According to HSE06, NiCaSi2O6 clinopyroxene has a max. atomic spin moment ms of 1.755 μ_B.

At the r2SCAN level, Ag3Mn2Ti4O13 (C2/m) shows a max. atomic spin moment ms of 3.360 μ_B.

At the SCAN level, SbInNi2O6 (R3) shows a max. atomic spin moment ms of 1.626 μ_B. In experiments on it, the ordered moment is 1.89 μB (trigonal corundum-related Ni3TeO6 type, for Ni, 1.7 K, neutron powder diffraction).

At the LDA+U level, CdCl2-type CoCl2 (R-3m) (uniaxial strain ε = +1.6% along [11-20]) shows a max. atomic spin moment ms of 2.692 μ_B. When unstrained CoCl2 (rhombohedral, R-3m) is measured, the ordered moment is 3.1 μB (for Co, neutron diffraction).

According to PBEsol, Ho2O2Te (P-3m1) has a max. atomic spin moment ms of 3.705 μ_B.

At the PBE+U level, Fe3Cu9Gd2Sb7 (P-6) shows a max. atomic spin moment ms of 6.960 μ_B.

According to HSE06+D3(BJ)-ATM, Al2CuTlO4 (P-6m2) has a max. atomic spin moment ms of 0.215 μ_B.

According to PBE+U, V2CrKO7 (P2/c) has a max. atomic spin moment ms of 2.920 μ_B.

According to PBEsol, a 2D form of Bi2MnTe4 has a max. atomic spin moment ms of 4.158 μ_B.

At the PBEsol level, Co2MgO3 (Cmc2_1) shows a max. atomic spin moment ms of 2.528 μ_B.

At the PBE level, MnLa4Mg (F-43m) shows a max. atomic spin moment ms of 2.510 μ_B.

At the PBEsol level, SnCoAg2 (Fm-3m) shows a max. atomic spin moment ms of 1.574 μ_B.

According to PBE, Gd2SeO (R-3m) has a max. atomic spin moment ms of 6.887 μ_B.

According to AM05, IrLi2O3 (C2/m) (uniaxial strain ε = +3% along [001]) has a max. atomic spin moment ms of 0.344 μ_B. Experimentally, IrLi2O3 (Fddd) has an ordered moment of 0.47 μB (for Ir, for a moment that rotates on an ellipse, at 5.6 K, by neutron diffraction, on a powder).

At the r2SCAN level, YCrO3 (R-3c) (-0.5% biaxial strain in the (0001) plane) shows a max. atomic spin moment ms of 2.754 μ_B. Measurements on YCrO3 (Pnma) find an ordered moment of 2.45 μB (for Cr, at 12 K, by neutron diffraction, on a powder).

According to PBE+U, NbFeCo2O6 (P2_1/c) has a max. atomic spin moment ms of 4.290 μ_B.

According to PW91, LiAsCr4O8 (Imm2) has a max. atomic spin moment ms of 2.653 μ_B.

According to PBE+U, V2Tl4O7 (P-3m1) has a max. atomic spin moment ms of 0.000 μ_B.

At the PBE level, Co4Na3Ge4 (I-43m) shows a max. atomic spin moment ms of 0.000 μ_B.

At the PBE+U level, Mn3GeO5 (P-42_1m) shows a max. atomic spin moment ms of 4.610 μ_B.

According to r2SCAN, CsBeCrF6 (P21/m) has a max. atomic spin moment ms of 2.860 μ_B.

According to r2SCAN, NiTiO3 (R3c) (+2% biaxial strain in the (0001) plane) has a max. atomic spin moment ms of 1.614 μ_B, a strain energy per atom of 8.071 meV per atom and a mean in-plane normal stress in the tension-positive convention of 6.661 GPa. As measured, unstrained NiTiO3 (R-3) has an ordered moment of 2.3 μB (for Ni, neutron diffraction).

According to PBEsol, PbEuSeTe (R3m) ((0001)-plane biaxial strain: +0.75%) has a max. atomic spin moment ms of 6.614 μ_B, a strain energy per atom of 0.524 meV per atom and a mean in-plane normal stress in the tension-positive convention of 0.425 GPa.

According to rev-vdW-DF2, CoCdCl4 (C2/m) ((100)-plane biaxial strain: +1.2%) has a max. atomic spin moment ms of 2.498 μ_B, a strain energy per atom of 1.234 meV per atom and a mean in-plane normal stress in the tension-positive convention of 0.960 GPa.

According to r2SCAN, V3Sb2O8 (P2_1/c) has a max. atomic spin moment ms of 2.440 μ_B.

At the PBEsol level, MoWCo2O8 (P2) shows a max. atomic spin moment ms of 2.484 μ_B.

According to PBE+U, Rh4Eu2BaGe16 (I4/mmm) has a max. atomic spin moment ms of 6.730 μ_B.

At the PBE level, CoCdO2 (P-4m2) (uniaxial strain ε = -1% along [110]) shows a max. atomic spin moment ms of 2.518 μ_B.

According to r2SCAN, LiMn (Pm-3m) has a max. atomic spin moment ms of 4.224 μ_B.

At the r2SCAN level, NiCuRb2F6 (Fm-3m) shows a max. atomic spin moment ms of 1.680 μ_B.

According to r2SCAN, ZnCoTe2 (P-4m2) ((001)-plane biaxial strain: +3%) has a max. atomic spin moment ms of 2.118 μ_B.

At the RPBE level, MoLiCs2F6 (Fm-3m) shows a max. atomic spin moment ms of 3.012 μ_B.